First-principles data

- Pa2RaS6 (P-31m): r2SCAN+rVV10 volume 31.0 Å³ per atom
- Co3W (I4/mmm): DFT (r2SCAN) volume 11.5 Å³ per atom; vs experiment: Co3W (P63/mmc): volume 11.69 Å³/atom (diffraction)
- Zr4CP2N (P-3m1): DFT (r2SCAN) volume 15.5 Å³ per atom
- LiLa5Te8 (I-4): r2SCAN+rVV10 volume 31.9 Å³ per atom
- La2Ag5Al3 (P-4m2): DFT (r2SCAN) volume 21.8 Å³ per atom
- Ga4MgPd2 (P42/mnm): DFT (r2SCAN) volume 16.8 Å³ per atom
- CoO7P2Zn (C2): r2SCAN+U volume 10.8 Å³ per atom; vs experiment: CoO7P2Zn (P21/c): volume 10.92 Å³/atom (294 K, diffraction)
- C5H11N3S (P21/c): r2SCAN+rVV10 volume 9.0 Å³ per atom; vs experiment: volume 9.62 Å³/atom (220 K, diffraction)
- BaBi3In (Pmn21): r2SCAN+rVV10 volume 35.6 Å³ per atom
- AsCuGa2Se2 (Cmc21): DFT (r2SCAN) volume 22.5 Å³ per atom
- FeSe2V (P21/c): r2SCAN+rVV10 volume 19.8 Å³ per atom
- CrO3Sc (P213): r2SCAN+U volume 10.8 Å³ per atom
- ClCsCu3O10V2Zn2 (C2): r2SCAN+U volume 15.6 Å³ per atom
- As2CuK4Rb (P63/mmc): r2SCAN+rVV10 volume 33.2 Å³ per atom
- Ga2InSr5 (I4/mcm): DFT (r2SCAN) volume 36.8 Å³ per atom
- ordered Ba1.5Ca1.5MoN4 (P212121): DFT (r2SCAN) volume 18.2 Å³ per atom
- Li5ScSn6 (P2/m): DFT (r2SCAN) volume 20.8 Å³ per atom
- BiLaRh (Pnma): DFT (r2SCAN) volume 24.7 Å³ per atom
- AgCaPdSr (Amm2): DFT (r2SCAN) volume 27.1 Å³ per atom
- Pd8Sc3Sn4Y (R-3m): DFT (r2SCAN) volume 18.0 Å³ per atom
- Ca2InPt3 (R-3m): DFT (r2SCAN) volume 19.9 Å³ per atom
- C19H11Br2NO (P-1): r2SCAN+rVV10 volume 11.0 Å³ per atom
- MgInSb (Pnma): r2SCAN+rVV10 volume 27.8 Å³ per atom
- Au4IrZn5 (P4/mmm): DFT (r2SCAN) volume 15.2 Å³ per atom